Calculated properties

* NiAu4 (I4/mmm): DFT (PBEsol) volume 15.7 Å³/atom
* scheelite-type KTcO4 (I41/a), +1.6% biaxial strain in the (001) plane: DFT (PBEsol) volume 17.1 Å³/atom [measured: unstrained KTcO4 (I41/a): volume 16.99 Å³/atom (diffraction)]
* TaPt₂Se₃Te₃ (Cm), P = 8 GPa: HSE06+D3(BJ) volume 20.4 Å³/atom
* Ar (Im3̄m), P = 2 GPa: r²SCAN+D3(BJ) volume 29.2 Å³/atom